Simulation summary

Ba2RaSb2 [P-3m1, trigonal] | HSE | computed band gap 0.69 eV
HgTe [F-43m] | GGA-PBE | magnetic moment 0.00 μB per atom
FeO3Rb2 [Ama2, orthorhombic] | r2SCAN+U | enthalpy of formation -1.53 eV/atom
Ac3F3O3Sb [R3m, rhombohedral] | HSE | computed band gap 2.21 eV
O3-CrKS2 | r2SCAN+rVV10 | calculated density 3.20 g/cm^3 | ΔE vs. competing phases -67 meV/atom | E_coh 3.99 eV/atom
BeO [P63mc, hexagonal] | an optimally tuned hybrid (PBE-based) | computed difference between the minimum direct gap and the fundamental gap with the optimally tuned hybrid functional 0.00 eV | tuned short-range Hartree–Fock exchange fraction 37.1 % | spread Ω of the Wannier function used in the optimal tuning 0.81 Å²
Rb2TlPBr6 [Fm-3m] | r²SCAN | computed band gap 0.81 eV
FNiO3Sb [Cc, monoclinic] | r2SCAN+U | magnetic moment 0.00 μB per atom
CrK2S2 [Ibam, orthorhombic] | r2SCAN+rVV10 | magnetic moment 0.00 μB per atom
KSbZn [P4/nmm, tetragonal] | the learned potential PET-MAD, at its own relaxed structure and not DFT's | average atomic volume at the MLIP-relaxed geometry 28.84 A^3/atom | formation energy ΔEf predicted by a machine-learned interatomic potential (MLIP) for its own relaxed structure -0.496 eV/atom | MLIP E_hull (MLIP-relaxed structure) 47 meV/atom
AuFe2Mn [Pmma, orthorhombic] | r²SCAN | enthalpy of formation -0.04 eV/atom
Ge2Se6Sn [Fdd2, orthorhombic] | HSEsol | computed smallest valence-to-conduction band separation at the same k-point 2.54 eV | bandgap calculated with spin–orbit coupling (SOC) 2.44 eV | calculated density 4.49 g/cm^3 | ΔE vs. competing phases 14 meV/atom
CLi3N5 [Cmcm, orthorhombic] | r²SCAN | magnetic moment 0.00 μB per atom
TiVMn3 [P4/nmm] | GGA-PBE | calculated density 7.19 g/cm^3 | ΔE vs. competing phases 92 meV/atom | E_coh 4.65 eV/atom | density of states at the Fermi level 0.82 per eV per atom
Lu2Pt [Pnma, orthorhombic] | r²SCAN | magnetic moment 0.00 μB per atom
GaMn2Pt [P4/mmm, tetragonal] | r²SCAN | enthalpy of formation -0.53 eV/atom
F15Fe5K3 [Pbam, orthorhombic] | r2SCAN+U+rVV10 | cell volume per atom 13.8 A^3/atom; vs expt.: F15Fe5K3 (Pba2): volume 13.96 Å³/atom (diffraction)
Cu2N5PSi2 [Cmc21, orthorhombic] | r²SCAN | enthalpy of formation -0.61 eV/atom
Mn2CrO6 [P21/c] | r2SCAN+U | magnetic moment 0.00 μB per atom
La2Ni14Si3 [R-3m, rhombohedral] | r²SCAN | magnetic moment 0.00 μB per atom
CdCl3Tl [Pnma, orthorhombic] | r²SCAN | cell volume per atom 26.7 A^3/atom; vs expt.: volume 26.44 Å³/atom (diffraction)
Cs2Se3Si [C2/m, monoclinic] | GGA-PBE | computed band gap 2.17 eV
CaGeTe4Tl2 [I-42m, tetragonal] | r2SCAN+rVV10 | enthalpy of formation -0.62 eV/atom
Cs3Bi2Cl9 [P-3m1] | HSE | computed band gap 3.84 eV; vs expt.: Cs3Bi2Cl9 (Pnma): optical gap 3.28 eV (the energy of the exciton peak, at room temperature, by spectroscopic ellipsometry, on a single crystal)
Cs2P2Si [Ibam, orthorhombic] | GGA-PBE | cell volume per atom 34.3 A^3/atom; vs expt.: volume 32.66 Å³/atom (diffraction)
As2F12Mn [I-42d, tetragonal] | r2SCAN+U | calculated density 3.34 g/cm^3 | ΔE vs. competing phases -53 meV/atom
CsMnP [P4/nmm, tetragonal] | r2SCAN+rVV10 | current spin polarization along the optimal direction 0.0 % | largest altermagnetic splitting between spin-up and spin-down bands 0.00 eV | mean altermagnetic spin-splitting energy ⟨ΔE⟩ 0.000 eV
O4TaV [Pnc2, orthorhombic] | r2SCAN+rVV10 | calculated density 7.55 g/cm^3 | E_coh 7.09 eV/atom
Al3F12H6LiO2 [R-3m, rhombohedral] | r²SCAN | high-frequency dielectric constant ε∞ (r2SCAN) 1.87
orthorhombic CuLa2O4 | r²SCAN | largest altermagnetic splitting between spin-up and spin-down bands 0.07 eV | mean altermagnetic spin-splitting energy ⟨ΔE⟩ 0.009 eV | energy of the lowest non-altermagnetic order relative to the lowest altermagnetic order 0.0 meV per magnetic atom
RbNbTeO6 [P312] | r2SCAN+rVV10 | calculated density 4.46 g/cm^3 | E_coh 5.04 eV/atom
Ag5Cl7 [P-1, triclinic] | HSE | computed band gap 0.50 eV